Calculated properties

CoPt7Ni6 (C2/m) was studied in EAM (force field), where its bulk modulus equals 217 GPa.

SnSi2C3 (P3m1) was studied in PBE, where its bulk modulus equals 174 GPa.

Within SevenNet-0 (machine-learned potential), Au4Zr3 (R-3) is found to have a bulk modulus of 139 GPa.

TiGe (P63/mmc) was studied in PET-MAD-S 1.6 (machine-learned potential), where its bulk modulus equals 77 GPa.

In experiments on AlP (F-43m), the bulk modulus is 95 GPa. Within PBEsol, B1 AlP is found to have a bulk modulus of 109 GPa.

Experimentally, unstrained TiO2 (Pbcn) has a bulk modulus of 206 GPa (quasi-hydrostatic compression in a laser-heated diamond anvil cell). Within rigid-ion Morse (force field), TiO2 (Pbcn) (at the lattice parameters of GeO2) is found to have a bulk modulus of 356 GPa.

Measurements on AlYO3 (Pnma) find a bulk modulus of 192 GPa (isothermal equation of state from diffraction to 8.8 GPa). Within PBE, cubic perovskite AlYO3 (Pm-3m) is found to have a bulk modulus of 202 GPa.

Experimentally, BeTe (F-43m) has a bulk modulus of 66.8 GPa. Within r2SCAN, wurtzite BeTe is found to have a bulk modulus of 59 GPa.

Within PBEsol, CoWGe2Si2 (P4/mmm) is found to have a bulk modulus of 186 GPa.

Within PET-MAD-S 1.6 (machine-learned potential), Hg6SSe5 (P3m1) (on the lattice of Cd6SSe5) is found to have a bulk modulus of 56 GPa.

NbTa3C4 (C2/m) was studied in PET-OMAD-S (machine-learned potential), where its bulk modulus equals 300 GPa.

HfCoNiSi2 (P42/mmc) was studied in MACE-MPA-0 (machine-learned potential), where its bulk modulus equals 175 GPa.

Al2In2AsSb3 (Pmm2) was studied in SevenNet-l3i5 (machine-learned potential), where its bulk modulus equals 45 GPa.

Experimentally, Mn (I-43m) has a bulk modulus of 118 GPa (293 K). Within PBEsol, Mn (Im-3m) (remark: not the ground state) is found to have a bulk modulus of 263 GPa.

In the lab, MoB2 (P6/mmm) shows a bulk modulus of 317 GPa (powder, synchrotron XRD in a diamond anvil cell to 32.1 GPa). Within PET-MAD-S 1.6 (machine-learned potential), α-MoB2 is found to have a bulk modulus of 219 GPa.

Within SevenNet-l3i5+D3(BJ) (machine-learned potential), Sn3HfS2Se6 (P3m1) is found to have a bulk modulus of 33 GPa.

Within PET-MAD-S 1.6 (machine-learned potential), MoTiSi2 (Pmc21) is found to have a bulk modulus of 181 GPa.

Within PBEsol, Li5AgO2S (P4/mmm) is found to have a bulk modulus of 57 GPa.

Experimentally, ZrO2 (ZrO2 type, 7-coordinated, P21/c) has a bulk modulus of 210 GPa. Within PBEsol, ZrO2 (Pca21) is found to have a bulk modulus of 208 GPa.

ScNaCs2F6 (Fm-3m) was studied in CHGNet 0.3.0 (machine-learned potential), where its bulk modulus equals 28 GPa.

Within PET-OMat-S (machine-learned potential), Al2RuRh (P4/mmm) is found to have a bulk modulus of 195 GPa.

In the lab, Au (fcc, Fm-3m) shows a bulk modulus of 167 GPa (commercial purity). Within PBE, Au (I4/mmm) (remark: doubtful) is found to have a bulk modulus of 140 GPa.

Pt2NiAg2Cu7 (Pmm2) was studied in SevenNet-l3i5 (machine-learned potential), where its bulk modulus equals 158 GPa.

MoW3B8 (P3m1) was studied in MACE-MPA-0 (machine-learned potential), where its bulk modulus equals 333 GPa.

Within PBE, rock-salt SnSb is found to have a bulk modulus of 49 GPa.

CrFeBAs (Pmn21) was studied in PET-OMat-S (machine-learned potential), where its bulk modulus equals 155 GPa.

CoPtB2 (Pmn21) was studied in MACE-MPA-0 (machine-learned potential), where its bulk modulus equals 197 GPa.

TaCaO3 (Pm-3m) was studied in optB88-vdW, where its bulk modulus equals 195 GPa.

Within PET-OMat-S (machine-learned potential), PbFe2BaO6 (P4/mmm) is found to have a bulk modulus of 123 GPa.

Within PBE, MoSiAs (P4/nmm) is found to have a bulk modulus of 159 GPa.

Within GFN1-xTB (tight binding), SiGe (Imm2) is found to have a bulk modulus of 77 GPa.

TiWZrC2 (R3m) was studied in PET-OMat-S (machine-learned potential), where its bulk modulus equals 209 GPa.